PBEsol gives WTiO4 (space group Cmmm) (-1.5% biaxial strain in the (001) plane) a unit-cell edge length a of 6.528 Å, a unit-cell parameter b of 6.755 Å, a lattice parameter c of 2.878 Å, a density ρ of 7.738 g/cm^3, an average nearest-neighbor distance of 1.953 Å and a shortest Ti–X distance (X in the first shell) of 1.954 Å.

r²SCAN predicts that D023 HfAl3 (space group I4/mmm) has a unit-cell edge length a of 3.973 Å, a lattice parameter c of 17.05 Å, a density ρ of 6.401 g/cm^3, an average nearest-neighbor distance of 2.810 Å, a shortest Al–X distance (X in the first shell) of 2.809 Å and a maximum distance from Al to its first-shell neighbors of 2.983 Å. As measured, it has a = 3.99, c = 17.15 Å (X-ray diffraction) and a density of 6.31 g/cm³ (X-ray).